Simulation summary

[vdW-DF2] Mg2Pt4Ag2B (space group I4/mmm): average DOS within approximately ±0.2 eV of the Fermi level = 0.274 states/eV per atom
[GGA-PBEsol] MnFeNi (space group Imm2) (remark: doubtful): bulk modulus B = 191 GPa
[r²SCAN] Al5As2Sb3 (space group I-4m2), +2% biaxial strain in the (001) plane (remark: without LO-TO splitting): highest phonon wavenumber at q = 0 (without LO–TO splitting) = 350 cm^-1
[r²SCAN] Zr4SnC2Sb (space group P-6m2): formation energy per atom = -0.92 eV atom⁻¹
[GGA-PBEsol] zinc-blende GaN (space group F-43m) (remark: doubtful): lattice thermal conductivity at 300 K, averaged over x, y and z = 210.5 W m-1 K-1; vs experimental value: GaN (phase not stated): thermal conductivity = 2.1 W/(cm K) (298 K, high-quality single crystal)
[AM05] titanite-type CaGe2O5 (space group C2/c), -3% uniaxial strain along [010], other dimensions held: calculated minimum direct energy gap = 3.142 eV
[r²SCAN] wurtzite GaP, at 1.5 GPa: volumetric change = -1.641 %
[LDA] RuB2 (space group Pmmn): volume per atom = 8.8 Å³ per atom; vs experimental value: volume = 8.97 Å³/atom (diffraction)
[mBEEF] K2AcSbTe4 (space group P2/m): volume per atom = 39.1 Å³ per atom
[HSE] MoRu3 (space group P6_3/mmc): lowest optical phonon frequency at Γ (imaginary shown as negative) = 118.9 cm^-1
[HSE] SnPbSi2Te6 (space group P312) (remark: doubtful: it includes the strain energy of another functional's geometry): formation energy per atom = -0.21 eV atom⁻¹
[SevenNet-0 (machine-learned potential)] C15 TiCo2 (space group Fd-3m): volume per atom = 12.3 Å³ per atom; vs experimental value: volume = 12.55 Å³/atom (diffraction)
[r2SCAN+rVV10] La2Ir2Ni (space group Immm), +4.5% biaxial strain in the (001) plane, other dimensions held: calculated band-gap energy = 0.00 eV
[MACE-MPA-0+D3(BJ) (machine-learned potential)] Na3TeO3F3 (space group R3): volume per atom = 13.7 Å³ per atom
[GGA-PBEsol] CdBeSSe (space group Pmn21), +1.6% biaxial strain in the (001) plane: lowest optical phonon frequency at Γ (imaginary shown as negative) = 46.96 cm^-1, mean electronic dielectric constant ε∞ = 6.327, direction-averaged n(0) = 2.515
[DD-r2SCANH] Fr2CaZnI6 (space group P-3m1): calculated minimum direct energy gap = 4.288 eV